DFT results

| formula | space group | system | experiment | theory | remark | result |
|---|---|---|---|---|---|---|
| Nb₂TaCN₂ (001) surface | Immm, #71 | 14.0 Å thin film | - | GGA-PBEsol | - | calculated energy gap 0.00 eV |
| HfZr2S6 | P-3m1 | (11-20) surface, 4.7 Å film | - | HSE06 hybrid DFT | - | E_vac − E_CBM 4.49 eV |
| HfMn2 | P63/mmc | - | a = 4.995, c = 8.213 Å (diffraction) | GGA-PBEsol | - | mass per unit volume 11.83 g/cc; mean nearest-neighbour (NN) spacing 2.531 Å; lattice parameter a 4.830 Å; c 8.015 Å; Hf–neighbour distance averaged over the 16 closest atoms 2.875 Å |
| CuSn4 | Ccce | - | - | PBE+D3 | - | calculated energy gap 0.00 eV |
| BiSbTe3 | R3m | sheet, 2 layers | - | PBE+D3(BJ) | - | m_e* 0.09 m0 |
| Cu₂SrO₃ (100) surface | Cmmm, #65 | 7.8 Å thin film | - | GGA-PBEsol | doubtful: the gap is so narrow that the bands may be crossed or inverted | calculated energy gap 0.02 eV |
| Ti₃Si₃N₈ | P6̄, #174 | Ti-site Ga, 1 of 6 replaced | - | GGA-PBEsol | - | energy of substitution 3.60 eV |
| C16 NiZr₂ (101) surface | - | 4.1 Å thin film | - | EAM (force field) | - | γ_surf 1.96 J m-2 |
| CaZn2Sb2 | P-3m1 | As substituting for Sb, 1 in 12 | - | GGA-PBEsol | - | density of states N(E) averaged over approximately E_F ± 0.4 eV 0.064 states/eV per atom |
| HgZnSTe (112̄0) surface | R3m, #160 | 8.6 Å thin film | - | GGA-PBE | - | calculated lowest direct band-gap energy E_dir 1.037 eV |
| Ga₂InPAs₂ | Cm, #8 | P-site Si, 1 of 5 replaced | - | GGA-PBEsol | doubtful | energy of substitution 1.51 eV |
| Cd2HgZn2S5 | Cm | - | - | Stillinger-Weber (force field) | - | volume per atom 22.8 Å3/atom |
| NbBiSrBaO₆ | I4̄, #82 | - | - | GGA-PBEsol | - | highest Gamma-point phonon wavenumber of the calculated cell 743.1 1/cm |
| Na3LiH4 | Pm-3m | - | - | WC | - | m_e* 0.63 m0 |
| RuNi (110) surface | P4/mmm, #123 | 7.2 Å thin film | - | GGA-PBEsol | - | γ_surf 2.97 J m-2 |
| HgSr (110) surface | Pm3̄m, #221 | 8.5 Å thin film | - | GGA-PBE | - | WF 2.80 eV |
| TiSiO₄ | Cmmm, #65 | neutral Si-site vacancy, supercell of 24 atoms | - | GGA-PBEsol | doubtful: the moment doesn't fit the electron count, so bands are partly filled on this k-mesh | cell spin magnetic moment 3.875 μB; maximum local spin moment 0.779 μB |
| SnTiNi₂O₆ | R3, #146 | - | - | MACE-MPA-0 (machine-learned potential) | - | arithmetic mean of the Voigt and Reuss shear moduli 79.41 GPa; polycrystalline Young's modulus (Hill) 206.5 GPa; elastic tensor component C11 293.9 GPa; elastic tensor component C12 137.8 GPa; elastic tensor component C13 109.5 GPa; elastic tensor component C33 259.2 GPa |
| Al3InPAs3 | Amm2 | neutral As vacancy (next to 3 Al and 1 In), 32-atom cell, from the pure elements | - | GGA-PBE | doubtful: it includes the strain energy of another functional's geometry | formation energy E_f 3.09 eV |
| SnSi₂O₆ | C2, #5 | - | - | GGA-PBE | - | volume per atom 14.8 Å3/atom |
| MgSiP₂O₈ | Amm2, #38 | - | - | HSE06 hybrid DFT | - | calculated max. energy gap near E_F 5.492 eV; calculated energy gap between occupied and unoccupied states 5.492 eV |
| Ti₂ZrHfO₈ | I4̄, #82 | neutral Ti-site vacancy (site 1 of 2), supercell of 24 atoms | - | GGA-PBE | - | cell spin magnetic moment 4 μB; maximum local spin moment 0.573 μB |
| ZrNbC2 | R-3m | - | - | GGA-PBEsol | - | formation enthalpy -0.81 eV/atom |
| Bi₃SbS₂Te₃Se | Cm, #8 | - | - | r²SCAN+rVV10 | - | volume per atom 30.6 Å3/atom |
| B3 ZnO (110) surface | - | 9.7 Å thin film | ZnO (P63mc): ionisation energy 7.4 eV | TPSS | - | E_vac − E_VBM 5.82 eV |
| δ′-NbN | - | neutral N-site vacancy, 36-atom simulation cell, N-rich chemical potentials | - | r²SCAN+D3(BJ)-ATM | - | formation energy E_f 3.31 eV |
| δ-MoN | P63mc | neutral O interstitial, 32-atom cell, Mo-rich | - | DFT-LDA | doubtful: it includes the strain energy of another functional's geometry | formation energy E_f 3.49 eV |
| Ga₂InN₃ | P3m1, #156 | neutral In-site vacancy (site 2 of 2), 36-atom supercell, elemental reference states | - | GGA-PBEsol | - | formation energy E_f 5.75 eV |
| LaSbTe (100) surface | P4/nmm, #129 | 6.5 Å thin film | - | r2SCAN meta-GGA | doubtful | density of states N(E) averaged over approximately E_F ± 0.2 eV 0.715 states/eV per atom |
| SiAl2 | I4/mmm | Zn substituting for Al, 1 in 18 | - | MACE-MPA-0 (machine-learned potential) | - | energy of substitution 0.13 eV |
| ordered W₀.₂Mo₀.₈ | C2/m, #12 | - | - | r2SCAN meta-GGA | - | density of states N(E) averaged over approximately E_F ± 0.4 eV 0.563 states/eV per atom |
| GaAl₂In₃P₃As₃ (010) surface | Cm, #8 | 18.4 Å thin film | - | r2SCAN meta-GGA | - | E_vac − E_CBM 4.08 eV |